Calculated properties

* AuCuIn8 (space group C222), biaxial ε∥ = -3%, (001) plane: GGA-PBEsol (remark: doubtful) density of electronic states g(E) within roughly 0.2 eV on either side of the Fermi level 0.388 states/eV per atom, energy relative to the unstrained structure 14.47 meV per atom
* VZn3 (space group Pm-3m): WC density of electronic states g(E) within roughly 0.2 eV on either side of the Fermi level 0.461 states/eV per atom, average vF 3.789 10⁵ m/s, GH 80.46 GPa, E_VRH 203.1 GPa, elastic tensor component C11 212.0 GPa, elastic tensor component C12 107.2 GPa
* RuFe3Sn4 (space group R3): GGA-PBE density of electronic states g(E) within roughly 0.2 eV on either side of the Fermi level 1.010 states/eV per atom, electron spin polarization in an energy window around EF -63.63 %, highest spin magnetic moment among all atomic sites 1.864 μ_B
* Fe2AsCl, 2D slab, εxx = +1.6%, other strain components zero, x ∥ shortest lattice vector: GGA-PBE density of electronic states g(E) within roughly 0.2 eV on either side of the Fermi level 0.476 states/eV per atom, electron spin polarization in an energy window around EF 34.07 %, highest spin magnetic moment among all atomic sites 2.318 μ_B
* ordered NbW0.75Mo0.25 (space group Pm), biaxial ε∥ = -3%, (001) plane: GGA-PBE density of electronic states g(E) within roughly 0.2 eV on either side of the Fermi level 0.585 states/eV per atom, energy relative to the unstrained structure 29.77 meV per atom, mean biaxial stress (tension positive) -9.656 GPa
* Ti2CoCu (space group Pm), on the lattice of Zr2CoCu: GGA-PBE density of electronic states g(E) within roughly 0.2 eV on either side of the Fermi level 1.098 states/eV per atom, average vF 1.811 10⁵ m/s
* rock salt tantalum carbide (space group Fm-3m): r2SCAN meta-GGA density of electronic states g(E) within roughly 0.2 eV on either side of the Fermi level 0.309 states/eV per atom, average vF 9.876 10⁵ m/s
* Cu2IrGa (space group Fm-3m), at p = 10 GPa: GGA-PBEsol density of electronic states g(E) within roughly 0.2 eV on either side of the Fermi level 0.428 states/eV per atom, average vF 7.051 10⁵ m/s
* Al2PN (space group P-4m2): GGA-PBE (remark: doubtful) density of electronic states g(E) within roughly 0.2 eV on either side of the Fermi level 0.081 states/eV per atom
* Ba3N (space group P63/mcm), +0.5% [0001] uniaxial strain: GGA-PBE density of electronic states g(E) within roughly 0.2 eV on either side of the Fermi level 0.777 states/eV per atom, energy relative to the unstrained structure 0.139 meV per atom, uniaxial stress σ (positive in tension) 0.247 GPa
* PtFe (space group Pm-3m): DFT-LDA (remark: not the ground state) density of electronic states g(E) within roughly 0.2 eV on either side of the Fermi level 1.487 states/eV per atom, average vF 2.897 10⁵ m/s, electron spin polarization in an energy window around EF -79.90 %, highest spin magnetic moment among all atomic sites 2.782 μ_B [expt.: PtFe (CuAuI type, P4/mmm): ordered moment = 2.8 μB (for Fe, 300 K, ordered, moment parallel to c, neutron diffraction)]
* Ga2B2N3P (space group Pmm2), at 8 GPa: PBE+D3(BJ) density of electronic states g(E) within roughly 0.2 eV on either side of the Fermi level 0.184 states/eV per atom
* Cd3SeTe2 (space group P-3m1): GGA-PBEsol density of electronic states g(E) within roughly 0.2 eV on either side of the Fermi level 0.339 states/eV per atom
* ScTi2V (space group Pmm2): r2SCAN meta-GGA (remark: doubtful: a missing or small moment may come from starting with too little spin, or none) density of electronic states g(E) within roughly 0.2 eV on either side of the Fermi level 1.079 states/eV per atom, average vF 2.199 10⁵ m/s
* DyYN2 (space group P4/mmm): LAK density of electronic states g(E) within roughly 0.2 eV on either side of the Fermi level 1.135 states/eV per atom, average vF 0.801 10⁵ m/s, electron spin polarization in an energy window around EF -96.26 %, highest spin magnetic moment among all atomic sites 4.747 μ_B
* wilkmanite (trinickel tetraselenide) (space group C2/m), biaxial ε∥ = +4.5%, (010) plane: DFT-LDA density of electronic states g(E) within roughly 0.2 eV on either side of the Fermi level 0.656 states/eV per atom
* WReS4 (space group P-6m2): rVV10 density of electronic states g(E) within roughly 0.2 eV on either side of the Fermi level 0.651 states/eV per atom
* Pd2CoNi (space group P-6m2): DFT-LDA density of electronic states g(E) within roughly 0.2 eV on either side of the Fermi level 1.331 states/eV per atom, average vF 2.570 10⁵ m/s, electron spin polarization in an energy window around EF -76.32 %, highest spin magnetic moment among all atomic sites 1.901 μ_B
* TaMoSSe3 (space group P3m1): GGA-PBE density of electronic states g(E) within roughly 0.2 eV on either side of the Fermi level 0.435 states/eV per atom
* ordered NiSe0.5Te0.5, 2D slab: GGA-PBEsol density of electronic states g(E) within roughly 0.2 eV on either side of the Fermi level 0.914 states/eV per atom
* Ni3Sb (space group Pm-3m): DFT-LDA density of electronic states g(E) within roughly 0.2 eV on either side of the Fermi level 0.824 states/eV per atom, average vF 2.819 10⁵ m/s
* Ge2ScGaTe5 (space group R3m): DFT-LDA density of electronic states g(E) within roughly 0.2 eV on either side of the Fermi level 0.398 states/eV per atom
* TiTaWMo (space group Cmm2), biaxial ε∥ = -1.6%, (010) plane: PW91 density of electronic states g(E) within roughly 0.2 eV on either side of the Fermi level 1.014 states/eV per atom
* Ta3W2Pt5 (space group P4/mmm): PBE+rVV10L density of electronic states g(E) within roughly 0.2 eV on either side of the Fermi level 0.713 states/eV per atom
* TiCoCuAl (space group P4mm): GGA-PBEsol density of electronic states g(E) within roughly 0.2 eV on either side of the Fermi level 0.716 states/eV per atom, average vF 2.957 10⁵ m/s, unscreened plasma energy averaged over polarisation directions 4.198 eV, ab-plane unscreened plasma frequency 4.428 eV, c-axis Drude plasma frequency 3.694 eV, orientation-averaged ρλ product 10.94 10⁻¹⁶ Ω m²
* Ni3In2S2 (space group R-3m): r2SCAN meta-GGA density of electronic states g(E) within roughly 0.2 eV on either side of the Fermi level 0.427 states/eV per atom
* purple gold (AuAl2): GGA-PBEsol density of electronic states g(E) within roughly 0.2 eV on either side of the Fermi level 0.301 states/eV per atom, average vF 10.96 10⁵ m/s, temperature of fusion (T_fus) 1219 K [expt.: melting point = 1333 K]
* HgZn2Sn (space group F-43m): PW91 (remark: doubtful: the k-mesh, or the interpolation on it, may be too coarse) density of electronic states g(E) within roughly 0.2 eV on either side of the Fermi level 0.393 states/eV per atom
* HfZr2CN2 (space group P3m1): vdW-DF-cx density of electronic states g(E) within roughly 0.2 eV on either side of the Fermi level 0.281 states/eV per atom
* NbNBr (space group Pmn21), uniaxially strained by +1.5% along [100], zero transverse strain: DFT-LDA density of electronic states g(E) within roughly 0.2 eV on either side of the Fermi level 0.460 states/eV per atom
* HfMoCN (space group R3m), lattice parameters set to TiMoCN values: optB88-vdW density of electronic states g(E) within roughly 0.2 eV on either side of the Fermi level 0.333 states/eV per atom, average vF 5.814 10⁵ m/s
* NiMo (space group P-6m2), on the lattice of NiFe: GGA-PBEsol (remark: doubtful) density of electronic states g(E) within roughly 0.2 eV on either side of the Fermi level 0.714 states/eV per atom